{"formula": "cubic cadmium(II) selenide", "sg": "F4̄3m, no. 216", "case": "-0.5% (001) biaxial strain", "experimental value": "unstrained CdSe (sphalerite, F-43m): band gap = 1.7 eV (300 K, direct)", "xc": "HSEsol", "calculated direct gap Eg,dir [eV]": 1.435}
{"formula": "B1 lithium hydride", "xc": "HSE", "calculated direct gap Eg,dir [eV]": 3.988}
{"formula": "potassium tetrabromopalladate", "sg": "P4/mmm, no. 123", "case": "[001] axis strained uniaxially by +1%", "experimental value": "unstrained K2PdBr4 (P4/mmm): optical gap = 1.82 eV (single crystal, 8 K, optical absorption)", "xc": "DFT-LDA", "calculated direct gap Eg,dir [eV]": 0.942}
{"formula": "zinc-blende ZnS", "sg": "F-43m", "case": "-0.8% biaxial strain in the (001) plane", "experimental value": "unstrained ZnS (sphalerite, F-43m): band gap = 3.6 eV", "xc": "rev-vdW-DF2", "calculated direct gap Eg,dir [eV]": 1.993}
{"formula": "AlInN₃Sc", "sg": "P3m1, no. 156", "xc": "GGA-PBEsol", "calculated direct gap Eg,dir [eV]": 2.181}
{"formula": "rock-salt rubidium chloride", "experimental value": "band gap = 8.5 eV", "xc": "GW (G0W0@PBE)", "calculated direct gap Eg,dir [eV]": 7.871}
{"formula": "AlN₂Sc", "sg": "P4̄m2, no. 115", "xc": "GGA-PBEsol", "calculated direct gap Eg,dir [eV]": 2.858}
{"formula": "AlGaN₂", "sg": "I4̄2d, no. 122", "xc": "HSE06@PBE", "calculated direct gap Eg,dir [eV]": 4.237}